Computed values

When HP-Bi2O3 (space group P31c) (+1.6% biaxial strain in the (0001) plane) is calculated with r²SCAN (remark: without LO-TO splitting), the highest Γ-point phonon frequency is 563 cm⁻¹.
We ran GGA-PBEsol on Mo2WAl (space group P4/mmm) (remark: without LO-TO splitting) and found that its highest Γ-point phonon frequency is 339 cm⁻¹.
We ran GGA-PBEsol on hexagonal LaNiCuSi (space group P6_3mc) (remark: without LO-TO splitting) and found that its highest Γ-point phonon frequency is 357 cm⁻¹.
We ran GGA-PBEsol on rhombohedral Be3Zn2S3Se2 (space group R3m) (remark: without LO-TO splitting) and found that its highest Γ-point phonon frequency is 602 cm⁻¹.
When Ba2Ta2O7 (space group Cmcm) (at 20 GPa) is calculated with GGA-PBEsol (remark: without LO-TO splitting), the highest Γ-point phonon frequency is 930 cm⁻¹.
We ran HISS on MoPtAl2 (space group P4/mmm) (on the lattice of MoCuAl2) (remark: doubtful: differences from other cells or methods may come from unequal k-meshes, smearings or other settings; without LO-TO splitting) and found that its highest Γ-point phonon frequency is 386 cm⁻¹.
When monoclinic CaAsN (space group P2_1/m) is calculated with r²SCAN (remark: without LO-TO splitting), the highest Γ-point phonon frequency is 768 cm⁻¹.
We ran GGA-PBEsol on monoclinic Ba2N2F (space group C2/c) (+2% isotropic strain within the (001) plane) (remark: without LO-TO splitting) and found that its highest Γ-point phonon frequency is 1320 cm⁻¹.
When orthorhombic Mo2RhCo (space group Pmmm) (uniaxial [001] strain of +2.4%) is calculated with r²SCAN (remark: without LO-TO splitting), the highest Γ-point phonon frequency is 218 cm⁻¹.
We ran PET-OMat-S (machine-learned potential) on monoclinic LaAlTe2 (space group Pm) (-3.6% axial strain along [001] at fixed cross-section) (remark: without LO-TO splitting) and found that its highest Γ-point phonon frequency is 286 cm⁻¹.
We ran SevenNet-l3i5 (machine-learned potential) on rhombohedral YNiAuZn (space group R3m) (remark: without LO-TO splitting) and found that its highest Γ-point phonon frequency is 198 cm⁻¹.
When orthorhombic Mn2RhB2 (space group Cmmm) is calculated with r²SCAN (remark: without LO-TO splitting), the highest Γ-point phonon frequency is 788 cm⁻¹.
When tetragonal BiOBr (space group P4/nmm) is calculated with r²SCAN (remark: without LO-TO splitting), the highest Γ-point phonon frequency is 476 cm⁻¹.
When α-SnO (uniaxial [110] strain of -3%) is calculated with DFT-LDA (remark: without LO-TO splitting), the highest Γ-point phonon frequency is 535 cm⁻¹.
We ran GGA-PBEsol on tetragonal In2AlNAs2 (space group I-4m2) (remark: without LO-TO splitting) and found that its highest Γ-point phonon frequency is 418 cm⁻¹.
When Ti2PdSb3 (space group P-4m2) is calculated with HSE (remark: without LO-TO splitting), the highest Γ-point phonon frequency is 226 cm⁻¹.
When BaO (Fm-3m) at ambient pressure is measured, the highest zone-centre phonon is 146 cm⁻¹ (infrared TO mode). When NaCl-type BaO (P = 4 GPa) is calculated with DFT-LDA (remark: without LO-TO splitting), the highest Γ-point phonon frequency is 110 cm⁻¹.
When rhombohedral Ti2Pt2GePb (space group R3m) is calculated with PET-OMAD-S (machine-learned potential) (remark: without LO-TO splitting), the highest Γ-point phonon frequency is 283 cm⁻¹.
Experiment gives unstrained CaWO4 (scheelite, I41/a) a highest zone-centre phonon of 912 cm⁻¹ (single crystal, Raman, Ag mode). When tetragonal CaWO4 ([001], [110] shear strain component = +0.75%) is calculated with r²SCAN (remark: without LO-TO splitting), the highest Γ-point phonon frequency is 925 cm⁻¹.
We ran r²SCAN on MgLa2HfO6 (space group R3) (remark: doubtful; without LO-TO splitting) and found that its highest Γ-point phonon frequency is 718 cm⁻¹.
We ran r2SCAN+D3(BJ) on monoclinic ScInS3 (space group P2_1/m) (uniaxial [010] strain of +1.5%) (remark: without LO-TO splitting) and found that its highest Γ-point phonon frequency is 386 cm⁻¹.
When rhombohedral CdSnBr6 (space group R-3) is calculated with GGA-PBEsol (remark: without LO-TO splitting), the highest Γ-point phonon frequency is 192 cm⁻¹.
When MoTeS4 (space group P2/m) (+1% biaxial strain in the (100) plane) is calculated with rVV10 (remark: doubtful: it relaxed to a cell whose proportions differ from the given one's by over 8%; without LO-TO splitting), the highest Γ-point phonon frequency is 295 cm⁻¹.
Experimentally, unstrained GeO2 (rutile, P42/mnm) has a highest zone-centre phonon of 870 cm⁻¹ (single crystal, nonpolarized backscattering Raman). We ran SOGGA on rutile GeO2 (space group P4_2/mnm) ([001], [100] shear strain component = +5.4%) (remark: without LO-TO splitting) and found that its highest Γ-point phonon frequency is 825 cm⁻¹.